At the DFT-PBEsol level, ordered Hf₀.₅Zr₀.₅O₂ in P4̄m2 (biaxially strained by +1.2% in the (001) plane) shows a ΔE vs. the undeformed cell of 5.376 meV atom⁻¹ and an average in-plane stress (σxx + σyy)/2 (tensile > 0) of 6.839 GPa.

At the DFT-PBEsol level, an atomically thin sheet of scandium lead sulfide Sc₂Pb₂S₅ shows an electron affinity of 5.66 eV.

According to DFT-PBE, the lead hafnium titanium oxide Pb₂HfTiO₆ in P4mm (remark: doubtful) has an average electron effective mass of 0.88 m_e.

According to DFT-PBE, cubic lithium iodide (remark: without LO-TO splitting) has a highest phonon wavenumber at q = 0 (without LO–TO splitting) of 124 cm⁻¹. As measured, LiI (Fm-3m) has a highest zone-centre phonon of 144 cm⁻¹ (film, far-infrared transmission).

According to DFT-PBE, Ruddlesden-Popper Sr2HfO4 in I4/mmm (+0.8% biaxial strain in the (100) plane) has a unit cell dimension c of 12.93 Å, a density ρ of 6.309 g/cm3, a mean nearest-neighbour distance of 2.183 Å, a minimum first-shell distance around Sr of 2.441 Å, a longest center-to-vertex distance in the Sr coordination polyhedron of 2.441 Å and an ε⊥ (normal to the (100) plane) of -0.347 %.

According to PET-OMat-S (machine-learned potential), TaNbCN in P3m1 has a volume of 11.0 Å³ per atom.

According to DFT (LDA), GeGa₂Te₄ in R3̄m (+2.4% biaxial (0001) strain at constant perpendicular cell length) (remark: doubtful) has a ΔE vs. the undeformed cell of 10.94 meV atom⁻¹.

According to DFT-r2SCAN, ordered Ba₀.₇₅Ca₀.₂₅ in Fm3̄m has a density of electronic states g(E) within roughly 0.2 eV on either side of the Fermi level of 1.618 states/eV per atom and a relative energy vs. the P63/mmc polymorph of -11.41 meV atom⁻¹.

At the DFT-r2SCAN level, the zirconium niobium molybdenum carbide Zr₂Nb₂MoC₅ in R3̄m shows a density of electronic states g(E) within roughly 0.2 eV on either side of the Fermi level of 0.320 states/eV per atom.

At the DFT-r2SCAN level, Cu₆ZnBi intermetallic in Pmm2 shows a calculated electronic band gap of 0.00 eV.

According to PET-OMat-S (machine-learned potential), B₂NP in P3m1 has an enthalpy of formation of -0.28 eV per atom.

At the PBE+D3(BJ) level, rock-salt burnt lime shows a volume of 13.8 Å³ per atom. Experiment gives it a volume of 13.91 Å³/atom (diffraction).

At the MACE-MPA-0+D3(BJ) (machine-learned potential) level, wurtzite InSb in P63mc shows a lowest zone-centre optic mode frequency (negative when imaginary) of 32.20 cm⁻¹.

At the WC level, La₂FeNiGa₄ intermetallic in Amm2 (biaxially strained by +3.6% in the (001) plane) shows a density of electronic states g(E) within roughly 0.2 eV on either side of the Fermi level of 0.759 states/eV per atom, a spin polarisation in the vicinity of the Fermi level of -2.58 % and a maximum local spin moment of 2.026 μ_B.

At the HSE06@PBE level, Sr₂Ca₂Sb₂O in Imm2 shows a calculated minimum direct energy gap of 1.762 eV.

According to DFT-PBE, the titanium tungsten carbide TiWC in P3m1 (remark: doubtful: it includes the strain energy of another functional's geometry) has an enthalpy of formation of -0.50 eV per atom.

At the DFT-PBEsol level, ordered Ta₀.₄Nb₀.₆N in Immm shows a calculated electronic band gap of 0.00 eV.

According to rigid-ion Morse (force field), TiSiO₄ (titanium orthosilicate) in F4̄3m has a lowest zone-centre optic mode frequency (negative when imaginary) of 79.52 cm⁻¹.

According to PET-OMat-S (machine-learned potential), Mn2Fe5CoB4 in Pm has a K0 of 160 GPa.

At the PET-MAD-S 1.6 (machine-learned potential) level, the niobium vanadium nitride NbVN₂ in P3m1 (+1% [11̄00] uniaxial strain) shows a volume of 11.8 Å³ per atom.

At the rev-vdW-DF2 level, CdPtGe₂O₄ in Cm shows a calculated electronic band gap of 0.00 eV.

At the MACE-MPA-0 (machine-learned potential) level, Li₄Co₄PAs₃ in Amm2 shows a lowest zone-centre optic mode frequency (negative when imaginary) of 84.35 cm⁻¹.

According to MACE-MPA-0+D3(BJ) (machine-learned potential), InTe in P63/mmc has a volume of 35.3 Å³ per atom. Experiment gives InTe (Fm-3m) a volume of 29.22 Å³/atom (diffraction).

According to DFT-PBE, ordered MgS₀.₈Se₀.₂ in R3m has an average electron effective mass of 0.24 m_e.